DFT (PBEsol) gives AsTaO4 [Cm] a volume of 13.9 Å^3/atom. AM05 predicts that MgTiZr2C [P4/mmm] has a volume of 17.6 Å^3/atom. DFT (PBEsol) gives Sc2IrGa [Fm-3m] a volume of 17.2 Å^3/atom. DFT (PBEsol) predicts that Sc5YN6 [P-3m1] has a volume of 11.6 Å^3/atom. HSE12 gives MgZn4Se2Te3 [R3m] a volume of 27.3 Å^3/atom. DFT (r2SCAN) predicts that NiGaSn [F-43m] has a volume of 17.2 Å^3/atom. DFT (PBEsol) predicts that Y2HfTiN2O4 [C2] has a volume of 12.1 Å^3/atom. MACE-MPA-0 (machine-learned potential) gives Mo2IrSi3 [P4/mmm] a volume of 13.6 Å^3/atom. AM05 gives ZrTiCSe [R3m] a volume of 14.4 Å^3/atom. DFT (r2SCAN) gives Li2BaTiO4 [I-42m] a volume of 13.3 Å^3/atom. AM05 predicts that LaAuZnGa2 [I-4m2] has a volume of 19.6 Å^3/atom. DFT (PBEsol) predicts that GaAl2Sb3 [P3m1] has a volume of 29.1 Å^3/atom. DFT (PBEsol) predicts that ScHfIrCu [F-43m] has a volume of 16.6 Å^3/atom. DFT (r2SCAN) predicts that MgCdHg2S4 [Cm] has a volume of 25.0 Å^3/atom. Measurements on unstrained InAs (F-43m) find a volume of 27.79 Å³/atom (diffraction). hybrid DFT (HSE06) predicts that rock-salt indium monoarsenide (-1.5% uniaxial strain along [110]) has a volume of 22.7 Å^3/atom. DFT (r2SCAN) gives Au2Ga2Te3Se [C2] (-2.4% biaxial strain in the (001) plane) a volume of 28.0 Å^3/atom. r2SCAN+rVV10+SOC predicts that NaCd2AlS4 [I-42m] has a volume of 23.6 Å^3/atom. DFT (r2SCAN) gives Ti3Ir2NiAl3 [P-62m] a volume of 14.7 Å^3/atom. GFN1-xTB (tight binding) gives InAl3P4 [Amm2] (at 6 GPa) a volume of 21.1 Å^3/atom. PET-OMat-S (machine-learned potential) gives Sc2Zr2FeRuCo2 [I4mm] a volume of 16.1 Å^3/atom. PET-OMAD-S (machine-learned potential) gives SnSi3 [Cmcm] (-1% biaxial strain in the (001) plane) a volume of 22.9 Å^3/atom. In the lab, SrGa2O4 (P21/c) shows a volume of 14.42 Å³/atom (diffraction). r2SCAN+D4 predicts that strontium gallate [Fd-3m] has a volume of 12.5 Å^3/atom. MACE-MPA-0 (machine-learned potential) predicts that SnMo3Se8 [R-3] has a volume of 21.0 Å^3/atom. Experimentally, unstrained TaS2 (Fmm2) has a volume of 35.06 Å³/atom (diffraction). rVV10 predicts that tantalum disulphide [R-3m] (-0.8% biaxial strain in the (0001) plane) has a volume of 20.1 Å^3/atom. hybrid DFT (HSE06) predicts that HgIn4As4Se [R3m] has a volume of 28.7 Å^3/atom. r2SCAN+D3(BJ) predicts that Zn2SSe [I-42d] has a volume of 20.8 Å^3/atom. DFT (LDA) gives NbNi5 [F-43m] a volume of 11.2 Å^3/atom. DFT (r2SCAN) predicts that LaPtGa3 [I4mm] has a volume of 20.1 Å^3/atom. DFT (r2SCAN) gives Zn3In2O6 [R3m] a volume of 12.7 Å^3/atom. hybrid DFT (HSE06) predicts that Sm2ZnAl [P4/mmm] has a volume of 24.8 Å^3/atom. DFT (PBEsol) gives AgO2 [Immm] a volume of 12.7 Å^3/atom. DFT (r2SCAN) predicts that ZrSi3CGe3 [Pmm2] has a volume of 19.6 Å^3/atom.